Calculated properties

1. fluorite-type Al2Cu (Fm-3m): WC calculated band gap E<sub>g</sub> 0.00 eV [measured: Al2Cu (Al2Cu type, I4/mcm): band gap 0 eV (a metal, no gap)]
2. TiTa<sub>2</sub>Si<sub>6</sub> (C222): PET-OMAD-S (machine-learned potential) bulk modulus 165 GPa
3. Hf2Te2H3F (Fmmm): PBEsol V/N 21.4 Å³/atom
4. MoReS<sub>4</sub> (Pm), 2D slab, 2 layers: PBE+D3(BJ) average nearest-neighbor distance 2.388 Å, distance between the outermost atomic planes 9.319 Å, average spacing between adjacent layers 6.030 Å
5. Na<sub>9</sub>Sb<sub>2</sub>P (C2/m): PBEsol calculated largest energy gap near the Fermi level 0.450 eV, calculated electronic gap between occupied and empty levels 0.450 eV
6. NiAs-type VP (P6<sub>3</sub>/mmc): PBE V/N 13.4 Å³/atom [measured: volume 13.62 Å³/atom (diffraction)]
7. In2AsSb (P3m1), (11-20) surface, 8.9 Å film: HSE06 ionisation energy 5.27 eV
8. Si<sub>2</sub>Se<sub>3</sub>S (C2): PBE m<sub>h</sub>* (harmonic average over directions) 1.061 mₑ, arithmetic mean of the Voigt and Reuss shear moduli 15.35 GPa, Young's modulus (Voigt–Reuss–Hill average) 36.86 GPa, Γ-point frequency of the computational cell's topmost phonon branch 484.0 1/cm, excess enthalpy over a mechanical mixture of I-42d SiS<sub>2</sub> and I-42d SiSe<sub>2</sub> 4.681 meV per atom, Voigt-Reuss-Hill Poisson ratio ν<sub>VRH</sub> 0.201
9. CuO (P42/mmc): vdW-DF2 density of states within about 0.2 eV of the Fermi energy 0.536 states/eV per atom, ⟨v<sub>F</sub>⟩ 3.018 10⁵ m/s
10. rock-salt HfN (Fm-3m): PBE V/N 11.8 Å³/atom [measured: volume 11.53 Å³/atom (diffraction)]
11. SrCoO<sub>2</sub> (P3<sub>1</sub>21): LDA highest spin moment of any atom 2.112 μB
12. α-BeCl<sub>2</sub>, neutral Be vacancy, 30-atom cell: r2SCAN+D3(BJ) net spin magnetic moment per cell 2 μB, highest spin moment of any atom 0.398 μB